CuS4O13 in P-1
functional: r2SCAN+U+rVV10
volume: 12.9 Å^3/atom

ScAl3C3 in P63/mmc
functional: r2SCAN+rVV10
net spin moment: 0.00 μB/atom

PbY2F8 in C2/m
functional: DFT-HSE06
computed band-gap energy: 7.35 eV

InRe3N6 in R32
functional: DFT-HSE06
computed band-gap energy: 1.14 eV

TiVInC in P63mc
functional: DFT-PBEsol
ΔHf: -0.59 eV atom⁻¹

TlFe(BO3)2 in R-3
functional: r2SCAN+U
maximum on-site magnetic moment: 4.07 μ_B
μ0M: 0.00 T
E(lowest non-FM order) − E(FM): -13 meV per magnetic atom

K7Na8MoC16 in Pm
functional: DFT-r2SCAN
ΔHf: 0.23 eV atom⁻¹

CsBiO3 in Fd-3m
functional: r2SCAN+rVV10
volume: 18.0 Å^3/atom

NaO2 in Pnma
functional: DFT-r2SCAN
volume: 13.3 Å^3/atom
lab value: NaO2 (Pnnm): volume = 13.53 Å³/atom (diffraction)

ordered In0.5Al0.5P in I-42d
functional: DFT-HSE06
computed band-gap energy: 2.34 eV
lab value: In0.5Al0.5P (alloy, F-43m): smallest direct gap = 2.61 eV (film, 6e+17 carriers per cm³, p-type cladding layer in laser structure, photoreflectance)

TiAl2Ge in I4/mmm
functional: DFT-r2SCAN
mass density: 4.67 g/cm^3
energy above the convex hull of competing phases: 86 meV/atom
atomization energy per atom: 4.26 eV atom⁻¹
DOS at the Fermi level: 0.49 per eV per atom

Sr3AlN3 in C2/m
functional: r2SCAN+rVV10
ΔHf: -1.05 eV atom⁻¹

Ba2InZrO5F in P4mm
functional: DFT-HSE06
net spin moment: 0.00 μB/atom

LuAlO3 in Pnma
functional: DD-r2SCANH with spin-orbit coupling
computed band-gap energy: 9.15 eV

ordered Cs0.5Rb0.5Hf2Zr2N5 in P2/m
functional: DFT-r2SCAN
net spin moment: 0.00 μB/atom

Hf2CuGaGe2 in Immm
functional: DFT-r2SCAN
computed band-gap energy: 0.00 eV

Ti29N31 in P-1
functional: DFT-r2SCAN
incompressibility: 280 GPa

MgZnS2 in F-43m
functional: DFT-HSE06
volume: 21.4 Å^3/atom

Hf18C12Te5 in P-62m
functional: DFT-r2SCAN
remark: the magnetic order is undecided
maximum on-site magnetic moment: 0.04 μ_B
μ0M: 0.02 T
magnitude of the spin polarization at the Fermi level: 15 %

Er10ZrCoNi7Bi11 in P1, (001) facet
functional: RPBE
RPBE adsorption energy of C: 3.60 eV

Li8Zr4AsN7 in P3m1
functional: DFT-r2SCAN
mass density: 4.35 g/cm^3
atomization energy per atom: 4.75 eV atom⁻¹

Y2Zr5O13 in P1
functional: a learned potential, on a structure that the potential relaxed and DFT didn't
mean atomic volume of the structure optimised with a machine-learned potential and not with DFT: 11.86 Å^3/atom
formation energy from a machine-learning potential on its own relaxed structure without DFT relaxation: -3.881 eV atom⁻¹
energy relative to competing phases from a machine-learning potential, on a geometry optimized with the potential but not with DFT: 6 meV/atom

Mn4Co4Rh4SnSb3 in P4/mmm
functional: DFT-r2SCAN
maximum on-site magnetic moment: 3.98 μ_B
μ0M: 1.16 T
magnitude of the spin polarization at the Fermi level: 96 %
E(lowest non-FM order) − E(FM): 51 meV per magnetic atom

SiO2 in I-42d
functional: DFT-r2SCAN
volume: 14.9 Å^3/atom
lab value: SiO2 (P3221): volume = 12.58 Å³/atom (298 K, diffraction)